DFT-PBEsol gives monoclinic ordered Ba0.5Ca0.5TiO3 in #6 a formation energy of -3.21 eV/atom.
PBE+D3(BJ) gives trigonal ordered MoS0.5SeTe0.5 in #156 a formation energy of -0.64 eV/atom.
SevenNet-0 (machine-learned potential) gives CaHgC2O6 in R-3 an isotropic shear modulus μ (Hill approximation) of 14.08 GPa, a modulus of elasticity (Hill average) of 39.79 GPa, a second-order elastic constant C11 of 122.5 GPa, a second-order elastic constant C12 of 91.72 GPa, a second-order elastic constant C13 of 58.64 GPa and a second-order elastic constant C33 of 74.24 GPa.
DFT-r2SCAN predicts that trigonal Pd3Pt2Ge2Si3 in #156 has a V/N of 16.9 Å3/atom.
GW (G0W0@PBE) gives ScAlP2 in P3m1 (at 1 GPa) a theoretical electronic band gap of 2.55 eV.
DFT (LDA) gives monoclinic Mo5Nb2Ti in #8 ((001) in-plane biaxial strain of -1.6%) a theoretical electronic band gap of 0.00 eV.
DFT (LDA) predicts that tetragonal ordered CdS0.5Se0.5 in #115 ((110) in-plane biaxial strain of +1.5%) has a theoretical electronic band gap of 0.47 eV.
DFT-PBEsol predicts that a sheet of TiSn2Se6 (-3% uniaxial strain along a shortest lattice vector) has a vacuum work function of 5.73 eV.
DFT-PBE predicts that trigonal ordered Hg0.5Zn0.5S in #156 (ε = +1.6% along [0001], all other strain components zero) has a mean nearest-neighbour distance of 2.436 angstrom, a min. Zn–1NN distance of 2.366 angstrom and a maximum first-shell Zn–neighbour separation r_max of 2.437 angstrom.
PET-OMat-S+D3(BJ) (machine-learned potential) predicts that Zn2SeTe in Pm has a bulk modulus B of 54 GPa.
PBE+D3(BJ) predicts that orthorhombic ordered Mo0.25W0.75S2 in #44 ((010) in-plane biaxial strain of -3%) has a m_h* (harmonic average over directions) of 0.811 m0, an elastic strain energy of 31.50 meV per atom and a half-trace of the in-plane stress tensor (compression negative) of -10.03 GPa.
DFT-PBE predicts that beta-quartz SiO2 (-1.5% uniaxial strain parallel to [0001]) has a V/N of 14.0 Å3/atom. When unstrained SiO2 (P6222) is measured, the volume is 13.23 Å³/atom (diffraction).
DFT-PBEsol predicts that monoclinic SnPbZn2 in #6 ((001) in-plane biaxial strain of -1%) has a theoretical electronic band gap of 0.00 eV.
WC predicts that orthorhombic ordered Ta0.5Nb0.5As in #44 has a theoretical electronic band gap of 0.00 eV.
GW (G0W0@PBE) predicts that 1T-SnSe2 has a theoretical E_g^dir of 1.718 eV. Measurements on it find a smallest direct gap of 1.62 eV (optical measurement).
DFT-r2SCAN predicts that rhombohedral MnCsCl3 in #166 (+3% uniaxial strain parallel to [1-100]) (remark: not the ground state) has a highest spin moment of any atom of 4.522 Bohr magnetons.
MACE-MPA-0 (machine-learned potential) predicts that rhombohedral HfBaSe2 in #160 has a formation energy of -1.01 eV/atom.
DFT-PBE predicts that CrB-type CaSi in Cmcm (-1% uniaxial strain along [010]) has a DOS within ~0.2 eV of E_F of 0.441 states/eV per atom, a Fermi-surface average of v_F of 3.648 10⁵ m/s, an elastic strain energy of 0.634 meV per atom and a σ_uniaxial (tensile > 0) of -0.850 GPa.
MACE-MPA-0 (machine-learned potential) predicts that monoclinic Ta2NbGe2Si4 in #5 has a bulk modulus B of 221 GPa.
DFT-PBEsol gives trigonal ordered Mg0.5Zn0.5Se in #156 a CBM effective mass of 0.13 m0.
TPSS gives a free-standing 2D crystal of MoSe2 (+2.4% in-plane uniaxial strain perpendicular to the shortest lattice vector) an ionization energy of 5.42 eV.
rigid-ion Morse (force field) predicts that BaSrTiSnO6 in F-43m (-1.5% biaxial strain in the (001) plane) has a V/N of 12.9 Å3/atom.
HSE06@PBE predicts that rhombohedral CsGeCl3 ((0001) in-plane biaxial strain of -0.75%) has a theoretical electronic band gap of 2.72 eV.
DFT-PBE gives monoclinic ordered Sn0.5GeSi1.5N4 in #6 ((010) in-plane biaxial strain of -2.4%) (remark: without LO-TO splitting) a top zone-centre optical mode of 1008 cm-1.
PET-OMat-S (machine-learned potential) gives ZrFe6Si6 in Cmmm (+0.75% uniaxial strain along [1-100]) a V/N of 12.4 Å3/atom.
DFT-PBEsol gives SnSiC2 in P63mc (-1.5% uniaxial strain along [0001], other dimensions held) a relative permittivity ε_r (electronic contribution, averaged over directions) of 8.329.
HSE03 predicts that rhombohedral Al2S3 in #148 has a theoretical electronic band gap of 2.98 eV. Measurements on Al2S3 (wurtzite) find a band gap of 4.1 eV (298 K).
DFT-PBEsol gives α-Sn2P2O7 ((001) in-plane biaxial strain of +3%) an elastic strain energy of 5.208 meV per atom and a half-trace of the in-plane stress tensor (compression negative) of 2.052 GPa.
r2SCAN+SOC gives orthorhombic Ta2ZrNbSi8 in #38 a DOS within ~0.4 eV of E_F of 0.383 states/eV per atom.
DFT-r2SCAN predicts that Y2Sc2InGa2N7 in Imm2 (+1% biaxial strain in the (010) plane) has a V/N of 12.1 Å3/atom.
DFT-PBEsol predicts that monoclinic ordered Ta0.5Nb0.5C in #8 (+0.5% uniaxial strain parallel to [001]) has a unit-cell edge length a of 16.33 angstrom, a length of lattice vector b of 3.141 angstrom, a unit-cell edge length c of 5.469 angstrom, a density of 11.24 g/cm³, a mean nearest-neighbour distance of 2.216 angstrom and a min. C–1NN distance of 2.210 angstrom.
PET-OMAD-S (machine-learned potential) gives hexagonal Ir6ZrCaSi4 in #191 (under 9 GPa pressure) a V/N of 15.1 Å3/atom.